Calculated properties

Sn2Ge3Se2TeS2 (space group Cm) / r²SCAN / atomic volume: 25.6 Å^3/atom
TeO3 (space group R-3c), at 6 GPa / PBEsol / atomic volume: 11.0 Å^3/atom; vs observed: TeO3 (R-3c) at ambient pressure: volume 11.27 Å³/atom (diffraction)
NbPd2 (space group Immm), at 6 GPa / TM / atomic volume: 15.0 Å^3/atom
Ce4Mn4SiGe3 (space group I4mm) / PET-OMat-S (machine-learned potential) / atomic volume: 19.3 Å^3/atom
HfTi3 (space group P4/mmm) / HSE06 / atomic volume: 18.7 Å^3/atom
MgHfAg4 (space group Cmmm), at 3 GPa / HSE03 / atomic volume: 17.8 Å^3/atom
MnCo4Ga3 (space group R-3m), -3.6% biaxial strain in the (0001) plane / r2SCAN+rVV10 / atomic volume: 11.0 Å^3/atom
VMo (space group P4/nmm) / PBEsol / atomic volume: 14.1 Å^3/atom